{"formula": "CH3GeNO", "sg": "Pnma, #62", "xc": "LDA", "electron band mass [m0]": 1.09}
{"formula": "TiMnPtIn", "sg": "F-43m, #216", "xc": "r²SCAN+SOC", "remark": "doubtful", "net magnetic moment μ [Bohr magnetons per atom]": 0.73}
{"formula": "Fe2TlTe3", "sg": "Cmcm", "case": "spins parallel", "xc": "HSEsol", "calculated E_g [eV]": 0.00}
{"formula": "Ru3CoCu6Al2", "sg": "Cm", "case": "+4.5% uniaxial strain along [010], other dimensions held", "xc": "r2SCAN", "remark": "doubtful", "strain-induced change in total energy [meV/atom]": 22.30, "axial stress under uniaxial loading (tensile positive) [GPa]": 12.13}
{"formula": "Co3Zn2Ge", "sg": "P-3m1, #164", "xc": "r2SCAN", "average volume per atom [Å^3/atom]": 11.4}
{"formula": "Zn6S5Se", "sg": "P31m, #157", "xc": "r2SCAN", "density [g/cm^3]": 4.357, "nearest-neighbor distance averaged over all atoms [angstrom]": 2.341, "unit-cell parameter a [angstrom]": 6.645, "c lattice constant [angstrom]": 6.295, "average Zn-site bond length (4 nearest neighbors) [angstrom]": 2.354}
{"formula": "YCdAl", "sg": "P6_3/mmc, #194", "xc": "PET-OMat-S (machine-learned potential)", "elastic stiffness coefficient c44 [GPa]": 49.30, "VRH Poisson's ratio": 0.218, "longitudinal acoustic velocity (polycrystalline average) [km/s]": 4.763, "shear sound speed (polycrystalline) [km/s]": 2.861, "Θ_D (elastic) [K]": 331.5}
{"formula": "Pb3CdSnTe5", "sg": "R-3m, #166", "case": "R3m ordered phase, 14% dissimilar pairs", "xc": "HSE06", "calculated E_g [eV]": 0.69}
{"formula": "HfGeO4 (hafnium germanate)", "sg": "Cmmm, #65", "case": "biaxially strained by -3.6% in the (100) plane, cell otherwise fixed", "xc": "PBEsol", "energy at which optical absorption first reaches 10 per micrometre [eV]": 5.136, "reflectance R at λ = 589 nm [%]": 13.69, "589 nm refractive index": 2.175, "k (589 nm)": 0.003, "193 nm refractive index": 2.702, "k (193 nm)": 0.817}
{"formula": "ordered Cu2Cd0.5Hg0.5Br4", "sg": "Amm2, #38", "xc": "r2SCAN", "electron band mass [m0]": 0.24}
{"formula": "ordered TlAgSe0.5S0.5", "sg": "I-4m2, #119", "xc": "MACE-MPA-0 (machine-learned potential)", "highest Γ-point phonon frequency of the simulation cell [cm-1]": 190.0, "ΔE relative to the P4mm configuration [meV/atom]": -0.010}
{"formula": "AgAlO2 (silver aluminium oxide)", "sg": "P6_3/mmc, #194", "xc": "MS0", "energy at which optical absorption first reaches 10 per micrometre [eV]": 2.978, "reflectance R at λ = 589 nm [%]": 19.88, "589 nm refractive index": 2.609, "k (589 nm)": 0.000, "193 nm refractive index": 0.816, "k (193 nm)": 1.028}
{"formula": "Zn8Sn", "sg": "I4/mmm", "xc": "HSE06", "average volume per atom [Å^3/atom]": 16.7}
{"formula": "CuO2F", "sg": "C2221", "xc": "rev-vdW-DF2", "average volume per atom [Å^3/atom]": 10.7}
{"formula": "InGeTe3", "sg": "P-31m, #162", "xc": "rev-vdW-DF2", "remark": "doubtful: the gap is so narrow that the bands may be inverted", "harmonic mean of the directional hole effective masses [m0]": 0.233}
{"formula": "RhPtAgAl", "sg": "F-43m", "xc": "LDA", "density of states within about 0.2 eV of the Fermi energy [states/eV per atom]": 0.617, "average v_F [10⁵ m/s]": 4.242}
{"formula": "HfTa2C", "sg": "Cmmm", "case": "+2% uniaxial strain along [100]", "xc": "PET-MAD-S 1.6 (machine-learned potential)", "average volume per atom [Å^3/atom]": 16.2}
{"formula": "Li2LaYS4", "sg": "I-4m2, #119", "xc": "WC", "average volume per atom [Å^3/atom]": 21.7}
{"formula": "MnO4", "sg": "P2/m, #10", "case": "ferromagnetic (001) sheets with alternating magnetization", "xc": "rev-vdW-DF2", "net magnetic moment μ [Bohr magnetons per atom]": 0.00}
{"formula": "ordered AlP0.2Sb0.8", "sg": "I-4, #82", "case": "at 3 GPa", "xc": "r2SCAN", "average volume per atom [Å^3/atom]": 26.2}
{"formula": "WMo2S2Se2Te2", "sg": "P3m1", "case": "P3m1 order with 0% unlike pairs", "xc": "sX-LDA", "calculated E_g [eV]": 0.00}
{"formula": "Zr3Se4Te2", "sg": "C2/m, #12", "xc": "OFR2", "density of states within about 0.2 eV of the Fermi energy [states/eV per atom]": 0.085}
{"formula": "InSb (indium monoantimonide)", "sg": "Cmcm, #63", "case": "at 2 GPa", "lab value": "InSb (F-43m) at ambient pressure: volume = 33.98 Å³/atom (diffraction)", "xc": "PBEsol", "average volume per atom [Å^3/atom]": 25.8}
{"formula": "Cd2Zn4SeTe5", "sg": "P3m1, #156", "xc": "Stillinger-Weber (force field)", "arithmetic mean of the Voigt and Reuss shear moduli [GPa]": 21.56, "polycrystalline Young's modulus (Hill) [GPa]": 56.72, "elastic stiffness coefficient c11 [GPa]": 80.19, "elastic stiffness coefficient c12 [GPa]": 36.69, "elastic stiffness coefficient c13 [GPa]": 34.89, "elastic stiffness coefficient c33 [GPa]": 87.62}